Formula & Symmetry & Method & Result & experimental value \\
\hline
Rb$_{2}$AsF$_{5}$ & Cmcm, #63 & DFT (r2SCAN) & m$_{h}$* (∥ a) 10 m0; hole mass parallel to the c-axis 29 m0; hole effective mass along the b axis 42 m0 & - \\
C$_{16}$H$_{14}$N$_{2}$OS$_{2}$ & C2, #5 & r2SCAN+rVV10 & effective mass of holes in the [10$\bar{1}$] direction 18 m0; hole effective mass along the b axis 45 m0; effective mass of holes at 26° to the ab-plane normal 49 m0 & - \\
RbCu$_{2}$MnCl$_{8}$ & P$\bar{1}$, #2 & r2SCAN+U+rVV10 & effective mass of holes at an angle of 4° to [101] 1.5 m0; effective mass of holes at an angle of 18° to [10$\bar{1}$] 16 m0; effective hole mass at 3 degrees from the direction perpendicular to the a–c plane 36 m0 & - \\
Ce2Cu2O2TeSe & P4mm & DFT (r2SCAN) & valence-band hole effective mass within the ab plane 10 m0; hole mass parallel to the c-axis 28 m0 & - \\
C$_{14}$H$_{17}$BrN$_{2}$ & P2$_{1}$, #4 & r2SCAN+rVV10 & hole effective mass along the b axis 2.4 m0; m$_{h}$* (∥ a) 32 m0 & - \\
Co(OH)2 & C2/m & r2SCAN+U+rVV10 & hole effective mass along the b axis 0.81 m0; m$_{h}$* (∥ a) 3.9 m0 & - \\
SrN (strontium mononitride) & C2/m, #12 & DFT (r2SCAN) & m$_{h}$* (42° from c) 1.9 m0; m$_{h}$* (42° from a*) 2.4 m0; hole effective mass along the b axis 3.8 m0 & - \\
defect chalcopyrite cadmium thiogallate & I$\bar{4}$, #82 & DFT (r2SCAN) & valence-band hole effective mass within the ab plane 1.4 m0; hole mass parallel to the c-axis 1.2 m0 & hole mass 0.59 m_e (single crystal, 10 K, analysis of measured exciton spectra) \\